Computed values

| compound | symmetry | theory | result | expt. |
|---|---|---|---|---|
| La$_{2}$NiVO$_{6}$ | R$\bar{3}$ | r2SCAN+U | maximum local magnetic moment 1.68 μ_B; saturation magnetic polarisation J$_{s}$ 0.29 T; energy change from FM to the most stable non-FM ordering 9 meV per magnetic atom | - |
| La$_{2}$GeBr$_{2}$ | P$\bar{3}$m1 | r2SCAN+rVV10 | heat of formation -1.74 eV/atom | - |
| thortveitite-type Mn$_{2}$V$_{2}$O$_{7}$ | - | r2SCAN | maximum local magnetic moment 3.98 μ_B; saturation magnetic polarisation J$_{s}$ 0.00 T; energy change from FM to the most stable non-FM ordering -3 meV per magnetic atom | Mn2V2O7 (alpha, triclinic, P-1): ordered moment 5.19 μB (single crystal, for Mn, 4 K, single-crystal neutron diffraction refinement) |
| Th$_{7}$Fe$_{3}$ | P6$_{3}$mc | r2SCAN | bulk modulus 60 GPa | - |